DFT results

| compound | space group | case | method | remark | result | expt. |
|---|---|---|---|---|---|---|
| ScTi₃N₃(311̄) slab | Cm, #8 | - | DFT (r2SCAN) | - | surface energy 1.60 J/m² | - |
| Tl₂Ti₂O₅ | C2/m, #12 | temperature: 300 | Boltzmann equation in the hybrid HSE06 | - | mean width of the phonons, as a share of their frequency, in HSE06 at 300 K 14.0 % | - |
| Cs₂Co₃CuAs₄(010) slab | C222, #21 | - | DFT (r2SCAN) | - | surface energy 0.33 J/m² | - |
| MgNi₃Rh₃P₄ | P6̄m2, #187 | - | DFT (r2SCAN) | - | bulk modulus 203 GPa | - |
| Na2BaS2 | P-3m1 | (01-12) surface | DFT (r2SCAN) | - | surface energy 0.41 J/m² | - |
| CaPrMgFeO6 | P21 | (100) surface | DFT (r2SCAN) | 4f levels left out | ionization potential 5.84 eV | - |
| Co₃GeSi₅ | Cmce, #64 | - | DFT (r2SCAN) | - | volume 12.7 Å³ per atom | - |
| SiTe₂ | P2₁/c, #14 | - | r2SCAN, harmonic | - | lowest optical phonon at Γ (negative if imaginary) by r2SCAN 26 cm⁻¹; highest phonon at Γ without the LO shift by r2SCAN 405 cm⁻¹; lowest phonon among the waves that double the cell (negative if imaginary) by r2SCAN 16 cm⁻¹; most imaginary phonon (negative, or 0 if there is none) by r2SCAN 0 cm⁻¹; top of the phonon spectrum by r2SCAN 408 cm⁻¹; mean phonon frequency by r2SCAN 169 cm⁻¹ | - |
| IrBeB₃ | Pmn2₁, #31 | - | r2SCAN with the gap of HSE06, with independent particles | - | highest principal refractive index at 1550 nm 3.57 | - |
| MgBeTe₂ | I4̄2d, #122 | - | DFT (r2SCAN) | - | volume 27.8 Å³ per atom | - |
| WMoO6 | R3 | - | r2SCAN+U | - | shear modulus 27 GPa; Young's modulus 67 GPa | - |
| CdAs₂ | Pna2₁, #33 | - | r2SCAN+rVV10 | - | formation energy -0.11 eV per atom | CdAs2 (tetragonal, I4122): formation enthalpy = -17.5 kJ/mol, or -0.0605 eV/atom (298 K) |
| zinc-blende HgTe | - | - | r2SCAN+rVV10 | - | volume 34.8 Å³ per atom | volume = 34.01 Å³/atom (diffraction) |
| WSeS | P6̄m2, #187 | - | r2SCAN+rVV10 | - | shear modulus 41 GPa; Young's modulus 98 GPa | - |
| Cr₂N | P2₁/c, #14 | - | DFT (r2SCAN) | - | density 6.23 g/cm³; energy above competing phases 144 meV/atom; cohesive energy 4.35 eV/atom; states at Fermi level 0.16 per eV per atom | Cr2N (P-31m): density = 6.51 g/cm³ (X-ray density); Cr2N (hexagonal, P-31m): cohesive energy = 4.78 eV per atom (atomization enthalpy at 298 K, thermochemical cycle) |
| Be₂SiAs₂Te | I4̄m2, #119 | temperature: 300 | r2SCAN+rVV10 | - | lattice thermal conductivity along c at 300 K by the Boltzmann equation in r2SCAN 44.59 W/(m K) | - |